First-principles data

According to r2SCAN, BiOS (I4/mmm) has an electronic contribution to the dielectric constant from r2SCAN of 8.90.
According to r2SCAN+rVV10, the (105) face of CuCdAlTe3 (I-42d, no. 122) has a surface formation energy of 0.50 J m⁻².
According to r2SCAN+rVV10, the (110) surface of MgHgTe2 (I-42d) (remark: about 0.3 eV more on a face of like energy) has an IE (semilocal DFT) of 5.57 eV and a semilocal EA of 4.18 eV.
At the r2SCAN+rVV10 level, the (010) surface of AgCd2GaSe2S2 (Cm) shows a surface formation energy of 0.35 J m⁻².
At the r2SCAN+rVV10 level, hexagonal NiSe (P63/mmc) (no spin) shows an average volume per atom of 15.0 Å³/atom. In the lab, NiSe (P63/mmc) shows a volume of 15.55 Å³/atom (diffraction).
According to r2SCAN, InZr4N3 (P63/mmc) has a theoretical density of 7.36 g/cc, a decomposition energy ΔE_d (compound minus competing phases) of -3 meV/atom, a cohesive energy (E_coh) of 6.53 eV atom⁻¹ and a density of states at the Fermi level of 0.25 per eV per atom.
According to r2SCAN+rVV10, BaSiSe3 (C2/m, no. 12) has an elongation of the Wulff polyhedron of 1.06, a flatness of the crystal's equilibrium form of 1.606, a Wulff area fraction of the main facet family of 31 %, an average surface energy γ_avg of the Wulff particle of 0.35 J m⁻², an E_f of a 5 nm nanoparticle of -1.246 eV atom⁻¹ and a sphericity of the Wulff shape of 0.88.
According to r2SCAN+U, TaVO5 (Pnma, no. 62) has a formation enthalpy of -2.79 eV atom⁻¹.